Calculations on Al2SSe2 (I41md) with LDA yield a V/N of 25.9 Å^3/atom.
Calculations on ordered CuGaSe0.5Te1.5 (C2) (-3.6% biaxial strain parallel to (001)) with r2SCAN yield a V/N of 24.9 Å^3/atom.
Calculations on NiAs-type SnCu (P63/mmc) with MS-B86bl yield a V/N of 18.5 Å^3/atom. In experiments on it, the volume is 19.33 Å³/atom (diffraction).
Calculations on Hf6PtAl2 (P-62m) (6 GPa) with r2SCAN yield a V/N of 19.3 Å^3/atom.
With OFR2, we obtain for LuWF6 (Fm-3m) a V/N of 18.0 Å^3/atom.
Calculations on GaInNAs (Pmn21) with HSE06 yield a V/N of 18.7 Å^3/atom.
Calculations on Mo3C (Immm) with r2SCAN yield a V/N of 13.3 Å^3/atom.
With PET-OMAD-S (machine-learned potential), we obtain for Nb2GaC (R-3m) a V/N of 14.3 Å^3/atom.
Calculations on cesium platinide (Cs2Pt) (Fm-3m) with LDA yield a V/N of 39.4 Å^3/atom.
With PET-OMat-S (machine-learned potential), we obtain for MgRh5 (R32) (+1.2% biaxial strain in the (0001) plane) a V/N of 14.6 Å^3/atom.
Calculations on WO3 (P4/nmm) (-3.6% biaxial strain in the (100) plane) with rev-vdW-DF2 (remark: doubtful: the cell's symmetry or starting geometry may have kept it from a lower structure) yield a V/N of 13.5 Å^3/atom. When unstrained WO3 (P4/nmm) is measured, the volume is 13.83 Å³/atom (diffraction).
Calculations on ordered ZnS0.625Te0.375 (P3m1) with Stillinger-Weber (force field) yield a V/N of 23.1 Å^3/atom.
With PBEsol+D3, we obtain for SiSSe (Cmmm) (at 8 GPa) a V/N of 19.2 Å^3/atom.
Calculations on Ti6BSi2 (P-62m) with OFR2 yield a V/N of 14.4 Å^3/atom. Measurements on it find a volume of 14.86 Å³/atom (diffraction).
Calculations on RbNaCa2P2 (P4mm) with MS1 yield a V/N of 31.5 Å^3/atom.
With PET-OMAD-S (machine-learned potential), we obtain for Pb6CdSe7 (I4/mmm) a V/N of 27.6 Å^3/atom.